First-principles data

Calculations on Au₃In₄Bi₃ [#156] with r2SCAN yield a formation energy of -0.06 eV per atom.

With HISS, we obtain for a (110) film of SrCaAuAg (about 8 Å thick, with Cu for the outermost Ag) a density of states within about 0.2 eV of the Fermi level of 0.562 states/eV per atom.

Calculations on CaZrFe₄Si₄ [#123] with PBEsol (remark: doubtful) yield a largest spin moment on one atom of 0.129 μB.

Calculations on a (100) slab of Mg₃PdCu [#63] (4.5 Å slab) with HSE06 (remark: doubtful) yield a density of states within about 0.2 eV of the Fermi level of 0.437 states/eV per atom.

Calculations on MnAsS₄ [#12] with rVV10 yield a magnetic moment of 0.36 μB per atom.

Calculations on Sc3IrGa2Al3 [P-62m] with PET-OMat-S (machine-learned potential) yield a formation energy of -0.78 eV per atom.

Calculations on a sheet of HfZrTi2S8 [C2/m] (1 layer) with r2SCAN+D3(BJ) yield an ionization energy of 6.42 eV.

Calculations on the neutral H interstitial (Hᵢ) in LuCr₄Al₈ [#139] (calculated in a cell of 26 atoms) with mBEEF (remark: doubtful) yield a net spin moment of the cell of 8.087 μB.

Calculations on CsKPdH₄ [#119] with r2SCAN yield a formation energy of -0.33 eV per atom.

With PBEsol, we obtain for the neutral Po vacancy (V_Po) in a sheet of RhPoBr (calculated in a cell of 36 atoms) (remark: doubtful) an ionization energy of 4.78 eV.

Calculations on a neutral Ni self-interstitial (Niᵢ) in Ni₅GaSe₈ [#119] (calculated in a cell of 28 atoms) with LDA yield a density of states within about 0.4 eV of the Fermi level of 0.671 states/eV per atom.

Calculations on Ta3SiGe4 [P-43m] with PBEsol (remark: doubtful: the cell and its end members may not have kept one structure) yield an energy of mixing from SiGe and TaGe in the F-43m structure of 94.77 meV/atom.

Calculations on In5Cl3I2 [C2/m] with PBEsol (remark: doubtful: it relaxed to a cell whose proportions differ from the given one's by over 8%) yield a volume of 33.2 Å³ per atom.

Calculations on Ta substituting for Zr (Ta_Zr) in Zr₄NiCu [#97] (site fraction 1/16) with r2SCAN+SOC yield a density of states within about 0.4 eV of the Fermi level of 1.085 states/eV per atom.

Calculations on a neutral K-on-Ag antisite defect (K_Ag) in KAg₂FeV₂O₈ [#147] (calculated in a cell of 42 atoms) with r2SCAN (remark: not the ground state) yield a mean outward shift of the defect site's first shell of neighbours of 0.152 Å and a largest shift of a host atom of 0.191 Å.

Calculations on Sc₃Pd₂Al₄ [#174] with HSE06 yield a formation energy of -0.87 eV per atom.

Calculations on CsKAcBiTe₄ [#10] with PBEsol yield a hole mass (harmonic mean over directions) of 0.480 m_e, a shear modulus (Hill average) of 12.93 GPa, a Young's modulus (Hill average) of 33.26 GPa, an energy of mixing from K2AcBiTe4 and Cs2AcBiTe4 in the P2/m structure of 22.17 meV/atom, a Poisson's ratio (Hill average) of 0.286 and a longitudinal speed of sound in a polycrystal of 2.758 km/s.

With HSE12s, we obtain for a (100) slab of perovskite zinc metagermanate [#62] (5.1 Å slab) a theoretical smallest direct gap of 3.632 eV.

Calculations on the (10-11) surface of Ni3Sn2 [R-3m] (13.2 Å film) with LDA yield a density of states within about 0.2 eV of the Fermi level of 0.707 states/eV per atom.

With rev-vdW-DF2, we obtain for Hf₃ZrSn₂S₄Se₈ [#8] (remark: doubtful: the gap is so narrow that the bands may be inverted) an electron effective mass of 0.44 electron masses.

Calculations on a (110) slab of Sr₂Au₂Bi [#65] (13.5 Å slab) with r2SCAN yield a density of states within about 0.2 eV of the Fermi level of 0.289 states/eV per atom.

With r2SCAN, we obtain for half-Heusler ScPtSn a volume of 21.7 Å³ per atom. As measured, ScPtSn (P-62c) has a volume of 19.13 Å³/atom (diffraction).

Calculations on Bi substituting for Te (Bi_Te) (site 4 of 5) in Pt₅S₂Se₃Te₅ [#156] (site fraction 1/15) with rVV10 yield a density of states within about 0.4 eV of the Fermi level of 0.356 states/eV per atom.

With PBEsol, we obtain for HfTa₂Nb₂ [#166] a density of states within about 0.2 eV of the Fermi level of 1.377 states/eV per atom, a shear modulus (Hill average) of 53.12 GPa, a Young's modulus (Hill average) of 144.5 GPa, an elastic constant C11 of 245.3 GPa, an elastic constant C12 of 141.7 GPa and an elastic constant C13 of 128.5 GPa.

Calculations on Hf substituting for Y (Hf_Y) (6-fold site) in Y₃InN₂ [#194] (site fraction 1/18) with r2SCAN yield a substitution energy of 0.40 eV.

Calculations on ThCr2Si2-type ErFe₂Ge₂ with PBEsol+DMFT (remark: 4f levels left out) yield a theoretical band gap of 0.00 eV. Experiment gives ErFe2Ge2 (I4/mmm) a band gap of 0 eV (metallic, no gap).

With mBEEF, we obtain for a (10-10) slab of HfV₂B₆ [#191] (18.2 Å slab) a density of states within about 0.2 eV of the Fermi level of 0.377 states/eV per atom.

Calculations on a (100) slab of zinc monoselenide [#136] (10.3 Å slab) with LDA (remark: doubtful: it includes the strain energy of another functional's geometry) yield a surface energy of 0.40 J/m². As measured, ZnSe (F-43m) has a surface energy of 0.6 J/m² ((110) face, fracture energy, fracture experiments).

With r2SCAN, we obtain for a (11-20) slab of Fe₂Ni₅ [#166] (3.7 Å slab) a surface energy of 2.36 J/m².

Calculations on Ir substituting for Al (Ir_Al) (11-fold site) in Pt₂Al₃ [#164] (site fraction 1/27) with HSE06 yield a substitution energy of 2.85 eV.

Calculations on Ta₅Nb₂C₇ [#166] with HSE12s yield a density of states within about 0.4 eV of the Fermi level of 0.277 states/eV per atom.

Calculations on a (11-20) slab of CsInVCl₆ [#149] (9.8 Å slab) with PBEsol+SOC (remark: not the ground state; doubtful: the cells may differ in a second way, such as a distortion that only some of them made, so their differences needn't come from the stated change) yield a magnetic moment of 0.26 μB per atom.